Ta2WFe (space group P4/mmm) by DFT-PBEsol → isotropic Young's modulus in the Voigt–Reuss–Hill (VRH) scheme 222.8 GPa, second-order elastic constant C11 375.0 GPa, second-order elastic constant C12 191.6 GPa, second-order elastic constant C13 168.6 GPa, second-order elastic constant C33 413.3 GPa, second-order elastic constant C44 72.47 GPa
Ga2AlInPAs3 (space group Pm), 3 + 3 superlattice by DFT-HSE06 → volume per atom 23.6 Å^3/atom
HfPd3 (space group No. 221) by DFT-r2SCAN → volume per atom 15.8 Å^3/atom [experiment: HfPd3 (P63/mmc): volume = 15.57 Å³/atom (diffraction)]
Pt3Mg2In (space group No. 123) by DFT-PBEsol → volume per atom 16.1 Å^3/atom
ScAlTe2 (space group No. 187), 2/2 superlattice by DFT-r2SCAN → ρ 5.066 g/cm^3, ⟨dNN⟩ 2.941 Å, unit-cell edge length a 4.080 Å, lattice parameter c 14.88 Å, average distance d_avg from Sc to the 6 nearest atoms 2.944 Å, average distance d_avg from Al to the 6 nearest atoms 3.062 Å
Ti2Cu3Ag3 (space group No. 25), 1/1 superlattice by PET-MAD-S 1.6 (machine-learned potential) → Debye characteristic temperature from elastic data 312.7 K
AgCu3Au3In (space group No. 156), 2/2 superlattice by PET-MAD-S 1.6 (machine-learned potential) → K0 106 GPa
Hf2Zr4Pt3Rh3 (space group Pmmn), 2 + 2 superlattice by DFT-r2SCAN → ρ 12.13 g/cm^3, ⟨dNN⟩ 2.731 Å, unit-cell edge length a 3.447 Å, unit-cell parameter b 15.02 Å, lattice parameter c 8.542 Å, average distance d_avg from Rh to the 11 nearest atoms 2.929 Å
FeB-type ZrSi by DFT-r2SCAN → enthalpy of formation -0.98 eV per atom [experiment: formation enthalpy = -37 kcal/mol (FeB type, 298 K)]
SnGeSTe (space group No. 160) by MACE-MPA-0 (machine-learned potential) → K0 35 GPa
Sn2Ge2SeSTe2 (space group Pm) by DFT-HSE06 (remark: doubtful: it includes the strain energy of another functional's geometry) → enthalpy of formation -0.20 eV per atom
Nb3Rh (space group Pm-3n) by SevenNet-0 (machine-learned potential) → volume per atom 17.4 Å^3/atom [experiment: volume = 16.73 Å³/atom (diffraction)]
Hf8VMo (space group P21/m), 2 + 2 superlattice by MACE-MPA-0 (machine-learned potential) → enthalpy of formation 0.09 eV per atom
Hf2CoNi (space group No. 11) by DFT-PBEsol → theoretical band gap 0.00 eV
Ti6AlSn (space group No. 164), 2/2 superlattice by SevenNet-0 (machine-learned potential) → VRH shear modulus G 17.37 GPa, isotropic Young's modulus in the Voigt–Reuss–Hill (VRH) scheme 49.49 GPa, isotropic Poisson ratio (VRH) 0.425, speed of sound (longitudinal, polycrystalline) 5.068 km s⁻¹, transverse wave speed cT in a polycrystalline solid 1.833 km s⁻¹, Debye characteristic temperature from elastic data 239.3 K
ZrNbMo2Si2 (space group Pmn21) by DFT-r2SCAN → unit-cell edge length a 3.458 Å, unit-cell parameter b 6.875 Å, lattice parameter c 8.149 Å, ρ 7.409 g/cm^3, ⟨dNN⟩ 2.561 Å, average distance d_avg from Si to the 9 nearest atoms 2.664 Å
Cu5Sn (space group No. 155) by DFT-PBEsol → volume per atom 13.0 Å^3/atom
TiNiPt2Ga2 (space group Amm2) by DFT-r2SCAN → volume per atom 14.2 Å^3/atom
MgZnC3 (space group No. 13), 2/2 superlattice by DFT-HSE06 → theoretical band gap 1.71 eV
Mn2B (space group No. 140) by MS-PBEl (remark: doubtful: the average over energy may be far from the value at the Fermi level itself, and can even change the other way) → average DOS within approximately ±0.4 eV of the Fermi level 0.936 states/eV per atom
Ir2Co2SiGe (space group No. 129), 2/2 superlattice by PBEsol+DMFT → maximum dynamically screened moment of a d shell in the paramagnetic state 0.489 μ_B, largest unscreened (instantaneous) d-shell local moment 1.481 μ_B, quasiparticle mass enhancement 1.461
IrGaSi (space group No. 10), 1/1 superlattice by DFT-r2SCAN → average distance d_avg from Ga to the 5 nearest atoms 2.552 Å, average distance d_avg from Si to the 5 nearest atoms 2.547 Å
Mg3ZnS2Te2 (space group No. 25) by r2SCAN+D4 → volume per atom 26.5 Å^3/atom
Cu2InAlS2Te2 (space group No. 1) by PET-MAD-S 1.6 (machine-learned potential) → VRH shear modulus G 24.94 GPa, isotropic Young's modulus in the Voigt–Reuss–Hill (VRH) scheme 65.74 GPa, ω_max(Γ) of the simulation cell 403.2 cm^-1, isotropic Poisson ratio (VRH) 0.318, speed of sound (longitudinal, polycrystalline) 4.273 km s⁻¹, transverse wave speed cT in a polycrystalline solid 2.208 km s⁻¹